DFT results

MACE-MPA-0 (machine-learned potential) predicts that AlFe2V (space group F222, no. 22) has a volume of 12.1 A^3/atom. r2SCAN predicts that Se4Sn3 (space group C2/m, no. 12) has a volume of 28.0 A^3/atom. r2SCAN gives Cd3K3Na3Pb2S12Sn (space group C2, no. 5) a volume of 27.2 A^3/atom. PBEsol gives Ca2Ni (space group Pnma, no. 62) a volume of 27.7 A^3/atom. r2SCAN+D3(BJ) gives BiS4Sb (space group Cm, no. 8) a volume of 23.8 A^3/atom. PBEsol predicts that AuC2InTi4 (space group P-6m2, no. 187) has a volume of 14.1 A^3/atom. When YZn3 (Pnma) is measured, the volume is 18.62 Å³/atom (diffraction). PET-OMAD-S (machine-learned potential) predicts that YZn3 (space group Pnma, no. 62) has a volume of 17.5 A^3/atom. In the lab, SeSn (Fm-3m) shows a volume of 27.27 Å³/atom (diffraction). r2SCAN+rVV10 predicts that SeSn (space group Cc, no. 9) has a volume of 27.2 A^3/atom. HSE06 predicts that AgCl4Cu2Li (space group I-4, no. 82) has a volume of 22.0 A^3/atom. PBEsol predicts that Y2Au2Sn (space group P42/mnm) has a volume of 22.6 A^3/atom. PBEsol gives LiLuRhSb (space group Imm2, no. 44) a volume of 17.0 A^3/atom. PBEsol predicts that MgYNi2Si2 (space group P-3m1) has a volume of 15.3 A^3/atom. Measurements on YCuS2 (Pnma) find a volume of 21.06 Å³/atom (diffraction). r2SCAN gives YCuS2 (space group Pnma) a volume of 20.7 A^3/atom. HSE06 predicts that CsRbSe4Y2 (space group P-6m2, no. 187) has a volume of 31.6 A^3/atom. Experiment gives Ni2Zr (Fd-3m) a volume of 13.78 Å³/atom (diffraction). r2SCAN predicts that C15 Ni2Zr has a volume of 13.8 A^3/atom. PBEsol predicts that Pd7Pt2 (space group P-62m, no. 189) has a volume of 14.8 A^3/atom.